First-principles data

Mg<sub>2</sub>Zn<sub>2</sub>S<sub>3</sub>Te in P3m1 / PBE0 / calculated band gap E<sub>g</sub> 1.80 eV
Hg<sub>3</sub>As<sub>2</sub>I<sub>2</sub> in P-1, lattice fixed to that of Hg<sub>3</sub>Sb<sub>2</sub>I<sub>2</sub> / r2SCAN+D3(BJ) / calculated band gap E<sub>g</sub> 0.00 eV
Ta<sub>2</sub>TiNb<sub>3</sub> in R-3m, lattice fixed to that of Ta<sub>2</sub>Nb<sub>3</sub>V / DFT (LDA) / calculated band gap E<sub>g</sub> 0.00 eV
CaTa2O6 in P4/mmm / r2SCAN+rVV10 / calculated band gap E<sub>g</sub> 2.60 eV; vs experimental value: CaTa2O6 (phase not stated): band gap 4.0 eV
InAl<sub>2</sub>As<sub>3</sub> in Imm2, -1.2% (001) biaxial strain / HSE12 / calculated band gap E<sub>g</sub> 2.19 eV
MgCdZn2TeSe3 in Cm, +1.5% shear strain between [010] and [001] / PBEsol+D3(BJ) / calculated band gap E<sub>g</sub> 1.07 eV
Ti6IrBi in Pm-3 / DFT (LDA) / calculated band gap E<sub>g</sub> 0.00 eV
AlGaTe<sub>2</sub> in P4/mmm / OFR2 / calculated band gap E<sub>g</sub> 0.00 eV
PbHfO<sub>3</sub> in R3m / DFT (LDA) / calculated band gap E<sub>g</sub> 2.92 eV; vs experimental value: PbHfO3 (perovskite, Pbam): band gap 3.4 eV (optical measurement)
BeTe in F-43m, uniaxial strain ε = +0.75% along [001] / DFT (LDA) / calculated band gap E<sub>g</sub> 1.90 eV; vs experimental value: unstrained BeTe (F-43m): band gap 2.8 eV
Sc<sub>2</sub>InN<sub>3</sub> in I4/mmm, +1.5% (001) biaxial strain / SCAN / calculated band gap E<sub>g</sub> 0.98 eV
MoVN<sub>2</sub> in P-6 / rev-vdW-DF2 / calculated band gap E<sub>g</sub> 0.00 eV
CsLiSnBr<sub>4</sub>Cl<sub>2</sub> in C2 / DFT (r2SCAN) / calculated band gap E<sub>g</sub> 2.63 eV
Ti<sub>2</sub>GaC in R3m / hybrid DFT (HSE06) / calculated band gap E<sub>g</sub> 0.00 eV
Ag<sub>2</sub>Si in R-3m, lattice fixed to that of Li<sub>2</sub>Si / DFT (r2SCAN) / calculated band gap E<sub>g</sub> 0.00 eV
KCu<sub>4</sub>P<sub>3</sub> in R-3m / hybrid DFT (HSE06) / calculated band gap E<sub>g</sub> 0.00 eV
wurtzite GaN in P63mc / hybrid DFT (HSE06) / calculated band gap E<sub>g</sub> 3.19 eV; vs experimental value: band gap 3.4 eV (bulk)
Mn<sub>4</sub>Pt<sub>4</sub>BiSb<sub>3</sub> in P-43m / hybrid DFT (HSE06) / calculated band gap E<sub>g</sub> 0.00 eV
NiAgCu<sub>3</sub> in R3m / HSE03 / calculated band gap E<sub>g</sub> 0.00 eV
Cu<sub>2</sub>InGaSeTe<sub>3</sub> in P1, 6 GPa / hybrid DFT (HSE06) / calculated band gap E<sub>g</sub> 1.44 eV
ZnInAlS<sub>4</sub> in I-4, +3% (100) biaxial strain / hybrid DFT (HSE06) / calculated band gap E<sub>g</sub> 3.13 eV
CsCl-type RhIn, -3% (001) biaxial strain, out-of-plane dimension fixed / BEEF-vdW / calculated band gap E<sub>g</sub> 0.00 eV
Ba2Nb2Se2OF2 in I4/mmm / hybrid DFT (HSE06) / calculated band gap E<sub>g</sub> 0.00 eV
In<sub>3</sub>AlS<sub>6</sub> in Cm, 6 GPa / HSE06+D3 (remark: doubtful: two programs disagree under rVV10) / calculated band gap E<sub>g</sub> 1.04 eV
Cs4Au4Se2TeS in Imm2 / hybrid DFT (HSE06) / calculated band gap E<sub>g</sub> 2.56 eV
CdIn<sub>2</sub>GeO<sub>6</sub> in R3 / hybrid DFT (HSE06) / calculated band gap E<sub>g</sub> 2.71 eV
PbSnTe2 in Pmmn / DFT (PBEsol) / calculated band gap E<sub>g</sub> 0.17 eV
LaYGa<sub>2</sub>In<sub>2</sub> in P-3m1 / hybrid DFT (HSE06) / calculated band gap E<sub>g</sub> 0.00 eV
CuPSe in Pnma / DFT (r2SCAN) / calculated band gap E<sub>g</sub> 0.00 eV
LaYCuZn in P4mm / N12 / calculated band gap E<sub>g</sub> 0.00 eV
Cs2SrMnBr6 in Fm-3m / HSEsol / calculated band gap E<sub>g</sub> 4.74 eV
TaWSe<sub>3</sub>Te in P3m1, +4.5% shear, axes [0001] and [1-100] / HISS / calculated band gap E<sub>g</sub> 0.00 eV